Simulation summary

Crystal & Space group & Theory & Remark & Result & expt. \\
\hline
Cs2WSe4 & Pnma & a photodiode's simulation (drift-diffusion, with HSE06's gap and carriers and r2SCAN+rVV10's spectrum) & for evenly absorbed light, since the calculation absorbs none & photodiode bandwidth 1.36 GHz; saturation current density 432.1 A/cm² & - \\
BeZnO$_2$ & #33 & the RPA on the rivals' mixture (on r2SCAN's orbitals) & - & energy above the rivals' mixture by the RPA 31 meV per atom & - \\
TaYBa$_2$O$_6$ & #87 & HSE06 & - & calculated band gap 5.08 eV & TaYBa2O6 (Fm-3m): band gap 4.6 eV (powder, diffuse reflectance) \\
PdSe & P42/m & r2SCAN+rVV10 & - & shear modulus 24 GPa; Young's modulus 66 GPa & - \\